First-principles data

| compound | symmetry | system | experiment | theory | mean atomic volume [Å³ per atom] |
|---|---|---|---|---|---|
| Pd2V | Immm | uniaxial [001] strain of -2.4% | unstrained Pd2V (Immm): volume = 14.18 Å³/atom (diffraction) | MEAM (force field) | 14.3 |
| HgNa2S2Se2Si | Fmm2 | - | - | PET-OMAD-S (machine-learned potential) | 25.9 |
| Y2AsN | P4/mmm | at 10 GPa | - | DFT (LDA) | 17.4 |
| Cs2GaO4Sc | P2/m | - | - | vdW-DF3-opt1 | 15.2 |
| FLiO3S | C2/m | -1.5% (001) biaxial strain | unstrained FLiO3S (C2/m): volume = 13.50 Å³/atom (diffraction) | r2SCAN+D3(BJ) | 12.0 |
| Ba2CaO8Sr | Immm | - | - | SevenNet-0 (machine-learned potential) | 15.6 |
| C2HfNb | R-3m | +2% (11-20) biaxial strain | - | DFT (r2SCAN) | 12.2 |
| AlB3Ga2N2P4 | Cm | -0.75% (001) biaxial strain | - | PET-OMAD-S (machine-learned potential) | 12.9 |
| Li2Ga | Cmcm | - | volume = 15.83 Å³/atom (diffraction) | hybrid DFT (HSE06) | 15.4 |
| zinc-blende InP | F-43m | - | volume = 25.03 Å³/atom (diffraction) | PET-MAD-S 1.6 (machine-learned potential) | 25.7 |
| Se6Ti2Zr | R-3 | +1.5% (0001) biaxial strain | - | rVV10 | 24.1 |
| O2Sn | Ama2 | - | O2Sn (P42/mnm): volume = 11.91 Å³/atom (diffraction) | SOGGA | 22.1 |